Calculated properties

[HSE06 with a spin-orbit shift] vertical BiBrTe/MoS2 heterostructure of monolayers: calculated lower sheet's gap = 2.074 eV, calculated upper sheet's gap = 1.226 eV
[r2SCAN with HSE06 band edges] cubic Ba2ZnMoO6 in Fm-3m, #225, Co replacing Zn (Co_Zn), at the defect's most favorable μ limit (remark: further charges may be stable): formation energy with Fermi level at valence band top (charge 0) = 0.04 eV
[r2SCAN + spin-orbit coupling] trigonal VCrAlC in P-3m1, #164: magnetic anisotropy constant = 0.064 MJ/m³, magnetic anisotropy energy = 0.018 meV per magnetic atom
[GW (G0W0 from r2SCAN)] monoclinic CuP2 in P21/c, #14: calculated band gap = 1.44 eV; vs measured: band gap = 1.55 eV (optical absorption edge at room temperature)
[r2SCAN+rVV10] Na5AuSe12 in P21: field gradient Vzz (Au) = 21.7 ×10²¹ V/m², field gradient's asymmetry (Au) = 0.09, quadrupole coupling size (Au) = 287 MHz, highest NQR line (Au) = 144 MHz
[HSE06 + spin-orbit coupling] hexagonal MgS in P63mc, #186, electrons: Seebeck coefficient at 300 K (doping 1e+18 per cm³) = -325 μV/K, Seebeck coefficient at 300 K (doping 1e+19 per cm³) = -145 μV/K, Seebeck coefficient at 300 K (doping 1e+20 per cm³) = -39 μV/K
[r2SCAN with HSE06 band edges] CuInW2O8 in C2/c, Nb on W's site, in the growth that favours it most: formation energy with Fermi level at valence band top (charge 0) = 0.71 eV, formation energy with Fermi level at valence band top (charge -1) = 0.80 eV
[G0W0 from r2SCAN, plus r2SCAN's shift by spin-orbit coupling] orthorhombic RbCuZrSe3 in Cmcm, #63, geometry optimized at the r²SCAN+rVV10 level: calculated least direct gap = 1.13 eV; vs measured: band gap = 0.95 eV (diffuse reflectance)
[r2SCAN with HSE06 band edges] orthorhombic Y4GeO8 in Pnma, #62, Sb replacing Ge (Sb_Ge), at the defect's most favorable μ limit: formation energy with Fermi level at valence band top (charge +1) = -0.32 eV, formation energy with Fermi level at valence band top (charge 0) = 1.92 eV
[r2SCAN + spin-orbit coupling] tetragonal YFeGa5 in P4/mmm, #123: orbital moments (spins along c, Fe) = 0.045 μB, orbital moments (spins along a, Fe) = 0.057 μB
[r2SCAN with HSE06 band edges] triclinic Cd2B2O5 in P-1, #2, native B interstitial (B_i), at the defect's most favorable μ limit (remark: further charges may be stable): formation energy with Fermi level in mid gap = 1.90 eV
[r2SCAN meta-GGA] LaAuAsF in P4/nmm: quadrupole coupling size (Au) = 3.00 MHz, highest NQR line (Au) = 1.50 MHz
[r2SCAN + spin-orbit coupling] TaCoIr in C2/m: magnetic anisotropy constant = 0.82 MJ/m³, magnetic anisotropy energy = 0.22 meV per magnetic atom, magnetic anisotropy field = 5.6 T, magnetic hardness parameter = 2.75, bound on the energy product = 27 kJ/m³
[GW (G0W0 from r2SCAN)] trigonal La2O2Se in P-3m1, #164: calculated least direct gap = 4.07 eV, calculated band gap with spin-orbit coupling = 3.70 eV, calculated least direct gap with spin-orbit coupling = 3.96 eV
[HSE06 + spin-orbit coupling] monoclinic CaScAlSiO6 in C2, #5, electrons: highest power factor over relaxation time (300 K) = 11 ×10¹⁰ W/(m K² s), highest power factor over relaxation time (600 K) = 20 ×10¹⁰ W/(m K² s), highest power factor over relaxation time (900 K) = 22 ×10¹⁰ W/(m K² s)
[r2SCAN + spin-orbit coupling] orthorhombic La2Co2Cu in Immm, #71: magnetic anisotropy constant = 0.23 MJ/m³, magnetic anisotropy energy = 0.073 meV per magnetic atom
[r2SCAN meta-GGA] hexagonal Sc6IrGe2 in P-62m, #189: field gradient Vzz (Ir) = 14.6 ×10²¹ V/m², field gradient's asymmetry (Ir) = 0.00, quadrupole coupling size (Ir) = 288 MHz, highest NQR line (Ir) = 144 MHz
[r2SCAN meta-GGA] tetragonal Cs5Au2Po in I4/mcm, #140: field gradient Vzz (Au) = -12.3 ×10²¹ V/m², field gradient's asymmetry (Au) = 0.70, quadrupole coupling size (Au) = 163 MHz, highest NQR line (Au) = 87.9 MHz
[r2SCAN meta-GGA] orthorhombic YAuS2 in Pnma, #62: field gradient Vzz (Au) = -50.0 ×10²¹ V/m², field gradient's asymmetry (Au) = 0.12, quadrupole coupling size (Au) = 661 MHz, highest NQR line (Au) = 331 MHz
[r2SCAN+rVV10 with HSE06 band edges] CuS(0001) [P63/mmc] contact on Y3TaO7(110) [C2221] (remark: this method failed a lab check: a barrier's change between two metals on one substrate): electron barrier = 2.08 eV, hole barrier = 2.99 eV
[r2SCAN with HSE06 band edges] triclinic BaSi7P10 in P1, #1, Gd replacing Ba (Gd_Ba) (remark: further charges may be stable; 4f levels left out): transition level above valence band (+1/0) = 1.25 eV, transition level below conduction band (+1/0) = 0.13 eV
[r2SCAN with HSE06 band edges] trigonal Ba5Pt2O9 in P321, #150, native Ba interstitial (Ba_i), at the defect's most favorable μ limit (remark: further charges may be stable): formation energy with Fermi level in mid gap = 5.27 eV
[PBE0] β-Ga2O3, O vacancy defect next to Zr replacing Ga (Vac_O–Zr_Ga): binding energy (positive if they attract) (Zr_Ga(+1) + v_O(0) → Zr_Ga–v_O(+1)) = -0.51 eV
[HSE06 hybrid DFT] rhombohedral Ti2Ru3As2 in R3m, #160, interstitial H (H_i): transition level above valence band (+1/-1) = 0.61 eV, transition level below conduction band (+1/-1) = 0.28 eV
[r2SCAN + spin-orbit coupling] orthorhombic MnPd3Au2 in Cmmm, #65: orbital moments (spins along a, Mn) = 0.019 μB, orbital moments (spins along c, Mn) = 0.012 μB, orbital moments (spins along c, Au) = 0.010 μB
[r2SCAN + spin-orbit coupling] monoclinic Ge3As2P in C2/m, #12 (remark: The undoped crystal's own electrons and holes change the coefficient by 10 μV/K or more up to 10¹⁸ per cm³ at 600 K and up to 10¹⁹ at 900 K, and the second set's often at heavier doping and lower temperature too. Those values hang on the gap, and on giving electrons and holes the same relaxation time. r2SCAN usually makes a gap too narrow. HSE06 gives these bands a gap of 0.98 eV): undoped conductivity over relaxation time (third, 300 K) = 4.2e-06 ×10¹⁸ per Ω m s
[r2SCAN+U] cubic Eu2FeH6 in Fm-3m, #225: Curie temperature = 59 K, mean field temperature = 73 K, Curie Weiss temperature = 73 K, magnon bandwidth = 8.5 meV, spin wave stiffness = 16 meV Å²
[r2SCAN+rVV10 with HSE06 band edges] monolayer PbI2 on Ti(11-20) (remark: the sheet didn't stay whole; this method failed a lab check: a barrier's change between two contacts, against spectra): electron barrier = 1.23 eV
[r2SCAN + spin-orbit coupling] orthorhombic Cr2FeB2 in Immm, #71: magnetic anisotropy constant = 0.083 MJ/m³, magnetic anisotropy energy = 0.0077 meV per magnetic atom
[r2SCAN meta-GGA] orthorhombic SrCaCuAu in Amm2, #38, 197Au Mössbauer spectrum: quadrupole splitting (Au) = 2.22 mm/s, field gradient Vzz (Au) = 20.9 ×10²¹ V/m², field gradient's asymmetry (Au) = 0.06
[r2SCAN+rVV10] Zr(0001) [P63/mmc] on Ga2S3(010) [Cc]: interface dipole = -1.06 eV
[r2SCAN + spin-orbit coupling] trigonal RbZnCrCl6 in P312, #149: orbital moments (spins along c, Cr) = -0.016 μB, orbital moments (spins along [1 −1 0], Cr) = -0.017 μB